At the PET-MAD-S 1.6 (machine-learned potential) level, TiPo in #194 shows a softest optical mode frequency at q = 0 (negative if unstable) of 69.44 1/cm.
At the HSE06 level, the Ti-Co-Zn compound Ti₂CoZn in #123 (remark: doubtful: the reference from which the result counts may be unsound) shows a ΔH_f of -0.06 eV per atom.
At the rVV10 level, C₈H₄N₂S₂ in #14 shows a theoretical band-gap energy of 2.76 eV.
At the optPBE-vdW level, CS2 in P42/mnm shows a cell volume per atom of 28.2 Å^3/atom.
At the HSE06 level, the Ta-W-Ru compound Ta₂W₂Ru in #139 shows a bulk modulus of 287 GPa.
At the r2SCAN level, Cr2TaNbC4 in R-3m (R-3m order with 20% unlike pairs) shows a theoretical band-gap energy of 0.00 eV.
At the GAM level, BeCd6S7 in R3m (remark: doubtful: it includes the strain energy of another functional's geometry) shows a ΔH_f of -0.47 eV per atom.
According to PBEsol, Li2HgSiS3Se in Cm has a mean bond length between the Li site and its 4 nearest neighbours of 2.421 angstrom.
At the MS0 level, the Sc-Ti-In compound ScTi₄In₅ in #123 (remark: doubtful: it includes the strain energy of another functional's geometry) shows a ΔH_f of -0.34 eV per atom.
According to rev-vdW-DF2, scandium copper indium oxide (Sc₂CuInO₅) in #156 has a ΔH_f of -2.40 eV per atom.
According to PBEsol, Sc₂BC₂ in #139 (+1.5% biaxial strain in the (001) plane) (remark: without LO-TO splitting) has an ω_max(Γ) of 1327 1/cm.
According to PBEsol, the Rh-Co compound RhCo₆ in #12 has a net magnetization of 1.49 μB/atom.
At the SevenNet-0 (machine-learned potential) level, PbBiPO6 in P312 (on the lattice of BaBiPO6) shows a bulk modulus of 69 GPa.
At the MACE-MPA-0 (machine-learned potential) level, the Ag-Pt-Zn compound AgPt₄Zn₃ in #139 shows a bulk modulus of 159 GPa.
According to rev-vdW-DF2, Mo2ReS4Se2 in Cm (-0.75% biaxial strain in the (001) plane) (remark: doubtful: the average over energy may be far from the value at the Fermi level itself, and can even change the other way) has an electronic density of states near the Fermi level (within about 0.2 eV) of 0.548 states/eV per atom.
At the PBEsol level, the Ir-Al compound Ir₇Al in #139 (on the lattice of Ni7Al) shows an electronic density of states near the Fermi level (within about 0.2 eV) of 0.502 states/eV per atom.
According to HSE06+D3(BJ), C₈H₈OS₂ in #2 (remark: doubtful: the cell isn't fully relaxed) has a cell volume per atom of 10.3 Å^3/atom. As measured, it has a volume of 10.56 Å³/atom (123 K, diffraction).
According to PBEsol+D3(BJ), C₅₀H₅₆F₄N₄S₂ in #2 (remark: doubtful: it includes the strain energy of another functional's geometry) has a ΔH_f of -0.08 eV per atom.
At the HSE06 level, Mg₂Cd₂SeTe₃ in #38 shows a theoretical smallest direct gap of 2.042 eV and a median optical transition energy E_med of 5.610 eV.
According to TM, indium gallium oxide (In₃GaO) in #221 has a ΔH_f of -0.18 eV per atom.
At the LDA level, the Ti-Al-Co compound Ti₂Al₃Co₃ in #166 shows a theoretical band-gap energy of 0.00 eV.
According to LDA, CdSn₂Se₂Te in #69 (remark: doubtful: it includes the strain energy of another functional's geometry) has a ΔH_f of -0.39 eV per atom.
At the r2SCAN-L level, Ta3Nb2C5 in Immm shows an electronic density of states near the Fermi level (within about 0.2 eV) of 0.337 states/eV per atom.
At the MACE-MPA-0 (machine-learned potential) level, the Sc-Zn compound Sc₃Zn in #221 shows a Hill-averaged shear modulus G_H of 30.98 GPa, a Young's modulus E in the Hill approximation of 78.64 GPa, an elastic stiffness constant C11 of 81.14 GPa, an elastic stiffness constant C12 of 44.70 GPa, an elastic stiffness constant C44 of 44.20 GPa and a VRH Poisson's ratio of 0.269.